Calculations on Heusler Ru2MnGa in Fm-3m with r2SCAN yield an atomic volume of 13.3 A^3/atom.

With PBEsol, we obtain for Fe2P-type Pt$_{2}$Ge in P$\bar{6}$2m an atomic volume of 15.2 A^3/atom.

Calculations on Th$_{3}$Si$_{2}$ in P4/mbm with HSEsol yield an atomic volume of 25.1 A^3/atom. Measurements on Th3Si2 (P4/mbm) find a volume of 25.50 Å³/atom (diffraction).

With SCAN, we obtain for SeO$_{2}$ in P4$_{2}$/mbc an atomic volume of 14.9 A^3/atom. As measured, it has a volume of 14.58 Å³/atom (139 K, diffraction).

With PBEsol, at 300 K with vibrations, on the crystal relaxed again in that, we obtain for CsTi3Bi5 in P6/mmm an atomic volume of 30.5 A^3/atom.

Calculations on ScCl$_{3}$ in R$\bar{3}$ with PBE yield an atomic volume of 31.0 A^3/atom. In the lab, ScCl3 (R-3) shows a volume of 26.11 Å³/atom (293 K, diffraction).

With HSE06+D3, we obtain for tetragonal BiOCl in P4/nmm an atomic volume of 18.0 A^3/atom. As measured, BiOCl (P4/nmm) has a volume of 18.49 Å³/atom (293 K, diffraction).

With vdW-DF3-opt2, we obtain for Ni$_{2}$Si in Pnma an atomic volume of 10.9 A^3/atom. Experiment gives Ni2Si (Pnma) a volume of 10.92 Å³/atom (diffraction).

Calculations on RbPb2Cl5 in P21/c with PBEsol yield an atomic volume of 27.6 A^3/atom.

With optB86b-vdW, we obtain for cubic SnBaO$_{3}$ in Pm$\bar{3}$m an atomic volume of 14.2 A^3/atom. In the lab, it shows a volume of 13.87 Å³/atom (diffraction).

Calculations on bunsenite (NiO) with vdW-DF3-opt2 yield an atomic volume of 9.0 A^3/atom. In experiments on it, the volume is 9.08 Å³/atom (diffraction).

With revPBE, we obtain for NaCeP2Se6 in P21/c an atomic volume of 28.2 A^3/atom. In the lab, NaCeP2Se6 (P21/c) shows a volume of 25.52 Å³/atom (293 K, diffraction).

Calculations on L12 Pt$_{3}$Cr in Pm$\bar{3}$m with PET-OMATPES (a learned potential that was trained on r2SCAN), at its own relaxed structure and not DFT's yield an atomic volume of 14.8 A^3/atom. Experiment gives it a volume of 14.52 Å³/atom (diffraction).

With B3LYP, we obtain for pyrite-type CoSe$_{2}$ an atomic volume of 19.6 A^3/atom. Experimentally, it has a volume of 16.76 Å³/atom (diffraction).

With BEEF-vdW, we obtain for TbB$_{4}$ in P4/mbm an atomic volume of 10.2 A^3/atom. Measurements on TbB4 (P4/mbm) find a volume of 10.25 Å³/atom (diffraction).

With B3LYP, we obtain for Hg$_{2}$Pt in P4/mmm an atomic volume of 24.0 A^3/atom. When Hg2Pt (P4/mmm) is measured, the volume is 21.33 Å³/atom (diffraction).